DFT results

La4Ir3Cu (Pmm2)
functional: PBEsol
electronic density of states near the Fermi level (within about 0.2 eV): 0.573 states/eV per atom

NbSn2 (I4/mmm)
functional: AM05
electronic density of states near the Fermi level (within about 0.2 eV): 0.391 states/eV per atom
average band velocity magnitude at EF: 5.864 10⁵ m/s

NiSi (Pmmn), +1.8% shear strain between [010] and [100]
functional: r2SCAN
electronic density of states near the Fermi level (within about 0.2 eV): 0.259 states/eV per atom
average band velocity magnitude at EF: 6.124 10⁵ m/s
ΔE vs. the undeformed cell: 1.487 meV per atom
shear stress component: 2.319 GPa

UAu2 (P6/mmm)
functional: r2SCAN
remark: not the ground state; doubtful: it relaxed to a cell whose proportions differ from the given one's by over 8%
electronic density of states near the Fermi level (within about 0.2 eV): 1.004 states/eV per atom
average band velocity magnitude at EF: 2.802 10⁵ m/s
DOS spin polarization near EF: 33.57 %
maximum spin magnetic moment on a single atom: 2.228 μ_B
measured: ordered moment = 1 μB (for U, 2 K, magnetometry and neutron diffraction)

RuFeZn4 (Pmmm)
functional: optB88-vdW
electronic density of states near the Fermi level (within about 0.2 eV): 0.570 states/eV per atom
DOS spin polarization near EF: -32.37 %
maximum spin magnetic moment on a single atom: 2.101 μ_B

LiGe2 (R-3m)
functional: HSE06
electronic density of states near the Fermi level (within about 0.2 eV): 0.246 states/eV per atom
average band velocity magnitude at EF: 8.910 10⁵ m/s

MnFe4Co4Ni (P4mm)
functional: OFR2
electronic density of states near the Fermi level (within about 0.2 eV): 1.072 states/eV per atom
DOS spin polarization near EF: -12.20 %
maximum spin magnetic moment on a single atom: 2.514 μ_B

CoIn2 (Cmc21), at 7.5 GPa
functional: PBEsol
electronic density of states near the Fermi level (within about 0.2 eV): 0.590 states/eV per atom
enthalpy relative to the Fddd phase: 151.7 meV per atom

VSnS2Se2 (Pm), +4.5% biaxial strain in the (100) plane, other dimensions held
functional: r2SCAN+rVV10
electronic density of states near the Fermi level (within about 0.2 eV): 0.415 states/eV per atom
DOS spin polarization near EF: 57.87 %
maximum spin magnetic moment on a single atom: 1.209 μ_B

Ni2SSe2 (R-3m), at 1.5 GPa
functional: rev-vdW-DF2
electronic density of states near the Fermi level (within about 0.2 eV): 0.612 states/eV per atom

BaZnCdGa2 (Imm2)
functional: PBEsol
electronic density of states near the Fermi level (within about 0.2 eV): 0.414 states/eV per atom
Voigt–Reuss–Hill shear modulus: 30.49 GPa
E_Hill: 76.38 GPa
Poisson's ratio from the Hill-averaged bulk and shear moduli: 0.252
longitudinal wave velocity of the polycrystalline aggregate: 3.724 km s⁻¹
transverse wave speed cT in a polycrystalline solid: 2.143 km s⁻¹

IrRh4 (I4/m)
functional: PBEsol
electronic density of states near the Fermi level (within about 0.2 eV): 1.220 states/eV per atom
Voigt–Reuss–Hill shear modulus: 187.7 GPa
E_Hill: 469.7 GPa
elastic constant C11: 534.0 GPa
elastic constant C12: 192.0 GPa
elastic constant C13: 219.5 GPa